Calculations on the InAlSe$_{2}$ (0 1 0) surface in Cc (slab thickness = 8.7 Å) with LDA yield a CBM depth below vacuum of 3.45 eV. Calculations on P$_{\mathrm{O}}$ (site 3 of 3) in hexagonal perovskite Ba$_{5}$Nb$_{4}$O$_{15}$ (site fraction 1/15) with r²SCAN yield an a-axis length of 5.985 Å, a length of lattice vector c of 12.13 Å, a d$_{avg}$ (doped site to nearest atom) of 2.484 Å and a relative variation of the volume per atom of 6.383 %. Calculations on the dinickel silicide (1 1 1) surface in Fm$\bar{3}$m (slab thickness = 6.1 Å) with r²SCAN yield an avg. NN distance r$_{NN}$ of 2.237 Å, a geometric slab thickness excluding atomic radii of 4.140 Å and a min. internuclear distance of 2.217 Å. Experimentally, Zr2Al3 (Fdd2) has a formation enthalpy of -298 kJ/mol (orthorhombic Al3Zr2 type (oF40), 298 K, solution calorimetry in liquid Al). Calculations on Zr$_{2}$Al$_{3}$ in Fdd2 with r2SCAN+rVV10 (remark: doubtful: it includes the strain energy of another functional's geometry) yield a ΔH$_{f}$ of -0.58 eV per atom. Calculations on Bi2Ge2O7 in C2/m with PBEsol yield a ΔH$_{f}$ of -1.52 eV per atom. In experiments on K2NiO2 (I4/mmm), the volume is 20.06 Å³/atom (diffraction). Calculations on K$_{2}$NiO$_{2}$ in I4/mmm with r2SCAN+rVV10 yield a volume per atom of 19.2 Å3/atom. With r2SCAN+SOC, we obtain for the TaPd$_{2}$Cu (1 0 0) surface in I4/mmm (slab thickness = 7.7 Å) a specific surface energy of 2.29 J m⁻². Calculations on the Nb$_{6}$Cu$_{7}$ (10$\bar{1}$1) surface in R$\bar{3}$m (slab thickness = 12.6 Å) with r²SCAN yield an E$_{vac}$ − E$_{F}$ of 3.93 eV. With PBEsol, we obtain for the W$_{5}$Mo$_{4}$ (1 0 0) surface in C2/m (slab thickness = 14.1 Å) an E$_{vac}$ − E$_{F}$ of 4.15 eV. With HSE06, we obtain for CuZnAs in F$\bar{4}$3m a DOS near E$_{F}$ (about ±0.4 eV) of 0.180 states/eV per atom. With PET-OMat-S (machine-learned potential), we obtain for Sb$_{\mathrm{Se}}$ (next to 1 Cu) in CsLa$_{2}$CuSe$_{4}$ in Cmcm (site fraction 1/16) a ΔE$_{sub}$ of 2.83 eV. Calculations on the Y$_{4}$Zn$_{3}$Al (10$\bar{1}$0) surface in R$\bar{3}$m (slab thickness = 7.2 Å) with HSE06 yield an E$_{vac}$ − E$_{F}$ of 3.31 eV. Calculations on the (001) surface of NbMoSi in Pnma (16.1 Å film) with vdW-DF-cx yield an E$_{vac}$ − E$_{F}$ of 4.25 eV. With HSE06, we obtain for neutral V$_{\mathrm{F}}$ (5-fold site) in Fr$_{4}$TlF$_{5}$ in I4 (supercell size: 40 atoms, reference: pure elements) a ΔE$_{f}$ of 5.04 eV. With SCAN, we obtain for Pb3SnTeSSe2 in C2/m (remark: doubtful: it includes the strain energy of another functional's geometry) a mixing energy relative to Pb$_{3}$SnS$_{2}$Se$_{2}$ and Pb$_{3}$SnTe$_{2}$Se$_{2}$ in the R$\bar{3}$m structure of 23.81 meV per atom. With WC, we obtain for the ScPtCu (1 0 0) surface in I4mm (slab thickness = 6.7 Å) a DOS near E$_{F}$ (about ±0.2 eV) of 0.591 states/eV per atom.